First-principles data

Compound & Space group & System & measured & Theory & Remark & Total magnetic moment per atom [μB per atom] \\
\hline
GdPtSi & I41md & (110) surface, 5.8 Å film & - & DFT-PBEsol & - & 2.36 \\
Cu$_5$NiPt$_4$ & - & (100)-cut slab, about 13 Å thick (on the ordered crystal's own axes), with Ag for the outermost Cu & - & BLYP & - & 0.11 \\
(010) FeSr$_2$BaO$_5$ surface & Immm & 11.7 Å film & - & DFT (LDA) & - & 0.44 \\
(100) CrBa$_2$O$_3$F surface & P4/nmm & 3.9 Å film & - & DFT-r2SCAN & - & 0.43 \\
IrCo2Ni & P-6m2 & - & - & DFT-PBEsol & - & 1.12 \\
Ir$_4$FeTa$_3$ & Cmmm & - & - & DFT-PBEsol & - & 0.11 \\
SnNi$_6$Rh$_8$Ge & Cmmm & - & - & BEEF-vdW & doubtful & 0.21 \\
Fe$_3$S$_4$ & P6$_3$/m & - & Fe3S4 (Fd-3m): saturation moment per atom = 0.5343 μB (powder, 5 K, magnetometry) & HSE12 & - & 2.00 \\
CoPd & P21/m & - & CoPd (phase not stated): saturation moment per atom = 1.16 μB & DFT-PBEsol & - & 1.10 \\
Mo$_2$Ta$_5$ & - & (0001)-cut slab, about 13 Å thick ({111} on the underlying cubic axes), with V for the outermost Ta & - & MS0 & - & 0.34 \\
(010) WNiO$_4$ surface & P2$_1$/c & 7.0 Å film & - & vdW-DF-cx & - & 0.33 \\
(101) Ga$_4$NiTi$_5$ surface & P4/mmm & 11.0 Å film & - & r²SCAN+rVV10 & doubtful & 0.22 \\
(100) UPS surface & P4/nmm & 9.3 Å film & - & PBEsol+SOC & doubtful & 0.51 \\
(010) AlCr surface & Pnma & 8.3 Å film & - & DFT-PBEsol & doubtful & 0.00 \\
(110) RhSc$_4$Mg$_3$ surface & P4/mmm & 11.5 Å film & - & DFT-r2SCAN & doubtful: the cells may be in different spin or electronic states, so their differences needn't come from the stated change & 0.02 \\
(010) NiLaO$_3$ surface & C2/c & 5.4 Å film & - & DFT-PBEsol & - & 0.21 \\